DFT results

With DFT (r2SCAN), we obtain for SrTcO3 in Cmc21 a largest atomic moment of 1.32 μB, a magnetisation of 0.00 T and a lead of parallel spins over the best other order of -219 meV per magnetic atom. Experimentally, SrTcO3 (Pnma) has an ordered moment of 2.13 μB (for Tc, at a low temperature). With DFT (r2SCAN), we obtain for HfCrSn2 in I4/mmm a density of 9.28 g/cm³, an energy above competing phases of 104 meV/atom, a cohesive energy of 4.19 eV/atom and a states at Fermi level of 0.49 per eV per atom.